Simulation summary

When the strontium copper nickel oxide Sr16CuNi15O48 [P-1] is calculated with r2SCAN+U (remark: the magnetic order is undecided), the largest atomic moment is 0.42 μB, the magnetisation is 0.01 T and the lead of parallel spins over the best other order is 0.0 meV per magnetic atom.
We ran r2SCAN+rVV10 on the barium iridium oxide Ba4IrO6 [R-3c] and found that its largest atomic moment is 0.46 μB and its magnetisation is 0.00 T.
When the magnesium rhodium oxide MgRhO3 [P21/m] is calculated with r2SCAN (remark: the magnetic order is undecided), the largest atomic moment is 0.47 μB, the magnetisation is 0.22 T and the size of the spin polarisation at Fermi level is 95 %.
When the sodium strontium ruthenium oxide NaSr3RuO6 [R-3c] is calculated with r2SCAN, the largest atomic moment is 1.58 μB, the magnetisation is 0.00 T and the lead of parallel spins over the best other order is -21 meV per magnetic atom.
When the Fe-Pd compound FePd6 [R-3m] is calculated with r2SCAN (remark: the magnetic order is undecided), the largest atomic moment is 3.60 μB, the magnetisation is 0.54 T, the size of the spin polarisation at Fermi level is 2 % and the lead of parallel spins over the best other order is 2 meV per magnetic atom.
When Ce3Zn4Si4 [Immm] is calculated with r2SCAN (remark: the magnetic order is undecided), the largest atomic moment is 0.97 μB, the magnetisation is 0.16 T and the size of the spin polarisation at Fermi level is 30 %.
We ran r2SCAN on α-Fe6Ga5 and found that its largest atomic moment is 2.74 μB, its magnetisation is 1.20 T, its size of the spin polarisation at Fermi level is 42 % and its lead of parallel spins over the best other order is 83 meV per magnetic atom.
We ran r2SCAN+U on SnW7Si16O48 [C2] (remark: the magnetic order is undecided) and found that its largest atomic moment is 0.92 μB, its magnetisation is 0.18 T and its lead of parallel spins over the best other order is 0.0 meV per magnetic atom.
We ran r2SCAN+rVV10 on the sodium manganese fluoride Na2MnF8 [Pnma] (remark: the magnetic order is undecided) and found that its largest atomic moment is 1.33 μB, its magnetisation is 0.10 T and its lead of parallel spins over the best other order is 0.0 meV per magnetic atom.
We ran r2SCAN on the barium vanadium oxide Ba2V2O5 [P4/mmm] and found that its largest atomic moment is 1.27 μB, its magnetisation is 0.00 T, its size of the spin polarisation at Fermi level is 0.00 % and its lead of parallel spins over the best other order is -39 meV per magnetic atom.
We ran r2SCAN on the potassium gadolinium molybdenum oxide KGdMo2O8 [Pbcn] (remark: the magnetic order is undecided) and found that its largest atomic moment is 6.87 μB, its magnetisation is 0.00 T and its lead of parallel spins over the best other order is 0.0 meV per magnetic atom.
We ran r2SCAN+rVV10 on ThFe2SiC [Cmcm] and found that its largest atomic moment is 2.24 μB, its magnetisation is 0.00 T, its size of the spin polarisation at Fermi level is 0.00 % and its lead of parallel spins over the best other order is -148 meV per magnetic atom.
We ran r2SCAN on hexagonal close-packed Y and found that its largest atomic moment is 0.41 μB, its magnetisation is 0.24 T, its size of the spin polarisation at Fermi level is 7 % and its lead of parallel spins over the best other order is 6 meV per magnetic atom.
We ran r2SCAN on the copper mercury fluoride CuHgF4 [I4/mcm] and found that its largest atomic moment is 0.75 μB, its magnetisation is 0.00 T and its lead of parallel spins over the best other order is -1 meV per magnetic atom.
When the barium platinum oxide BaPt2O6 [P-31m] is calculated with r2SCAN+rVV10, the largest atomic moment is 0.31 μB, the magnetisation is 0.00 T, the size of the spin polarisation at Fermi level is 0.00 % and the lead of parallel spins over the best other order is -7 meV per magnetic atom.
When VCd16Sn15As24P8 [P1] is calculated with r2SCAN+rVV10 (remark: the magnetic order is undecided), the largest atomic moment is 1.11 μB, the magnetisation is 0.01 T and the lead of parallel spins over the best other order is 0.0 meV per magnetic atom.
We ran r2SCAN on the manganese gallium fluoride MnGa2F6 [C2/c] and found that its largest atomic moment is 4.23 μB, its magnetisation is 0.00 T and its lead of parallel spins over the best other order is -2 meV per magnetic atom.
We ran r2SCAN+rVV10 on the scandium carbide Sc4C [P-3m1] (remark: the magnetic order is undecided) and found that its largest atomic moment is 0.45 μB, its magnetisation is 0.16 T, its size of the spin polarisation at Fermi level is 21 % and its lead of parallel spins over the best other order is 0.0 meV per magnetic atom.
When Mn3O2(BO3) [Pbam] is calculated with r2SCAN+U, the largest atomic moment is 4.21 μB, the magnetisation is 0.00 T and the lead of parallel spins over the best other order is -38 meV per magnetic atom.
When the manganese platinum germanide MnPt5Ge [P4/mmm] is calculated with r2SCAN, the largest atomic moment is 4.10 μB, the magnetisation is 0.46 T, the size of the spin polarisation at Fermi level is 12 % and the lead of parallel spins over the best other order is 51 meV per magnetic atom.
We ran r2SCAN+rVV10 on the niobium tungsten selenide Nb3WSe8 [Cm] (remark: the magnetic order is undecided) and found that its largest atomic moment is 0.47 μB, its magnetisation is 0.04 T, its size of the spin polarisation at Fermi level is 90 % and its lead of parallel spins over the best other order is 0.0 meV per magnetic atom.
We ran r2SCAN0 on the barium hafnium iridium oxide BaHf7IrO16 [P1] (remark: the magnetic order is undecided) and found that its largest atomic moment is 0.54 μB and its magnetisation is 0.04 T.
When the tantalum molybdenum oxide TaMoO5 [C2/c] is calculated with r2SCAN+U (remark: the magnetic order is undecided), the largest atomic moment is 0.54 μB, the magnetisation is 0.14 T and the lead of parallel spins over the best other order is 0.0 meV per magnetic atom.
When the bismuth scandium osmium oxide Bi15Sc16OsO48 [P1] is calculated with r2SCAN (remark: the magnetic order is undecided), the largest atomic moment is 0.54 μB, the magnetisation is 0.01 T and the lead of parallel spins over the best other order is 0.0 meV per magnetic atom.
We ran rev-vdW-DF2 on Bi2MnTe4 [R-3m] and found that its largest atomic moment is 4.21 μB, its magnetisation is 0.00 T and its lead of parallel spins over the best other order is -19 meV per magnetic atom. As measured, it has an ordered moment of 4.04 μB (for Mn, 10 K, neutron powder diffraction).
We ran r2SCAN on Lu7Y8MnO16(O2)8 [P1] (remark: the magnetic order is undecided) and found that its largest atomic moment is 3.26 μB, its magnetisation is 0.08 T and its lead of parallel spins over the best other order is 0.0 meV per magnetic atom.
When SrLaNiTaO6 [Cm] is calculated with r2SCAN+U, the largest atomic moment is 1.71 μB, the magnetisation is 0.04 T and the lead of parallel spins over the best other order is -37 meV per magnetic atom.
When the scandium iron silicide ScFe2Si2 [Pbcm] is calculated with r2SCAN, the largest atomic moment is 2.20 μB, the magnetisation is 0.00 T and the lead of parallel spins over the best other order is -94 meV per magnetic atom.
We ran r2SCAN+U on LiTl2Er2W4O16 [P1] (remark: 4f moments left out; the magnetic order is undecided) and found that its largest atomic moment is 0.36 μB, its magnetisation is 0.04 T and its lead of parallel spins over the best other order is 0.0 meV per magnetic atom.
We ran r2SCAN on MnSi35C36 [P3m1] (remark: the magnetic order is undecided) and found that its largest atomic moment is 2.67 μB, its magnetisation is 0.05 T, its size of the spin polarisation at Fermi level is 100 % and its lead of parallel spins over the best other order is 0.0 meV per magnetic atom.
We ran r2SCAN on the Mn-Rh-Be compound MnRhBe2 [Fm-3m] and found that its largest atomic moment is 3.31 μB, its magnetisation is 0.92 T, its size of the spin polarisation at Fermi level is 48 % and its lead of parallel spins over the best other order is 49 meV per magnetic atom.
When the barium scandium zirconium oxide Ba8ScZr7O24 [Pm-3m] is calculated with r2SCAN0, the largest atomic moment is 0.11 μB and the magnetisation is 0.02 T.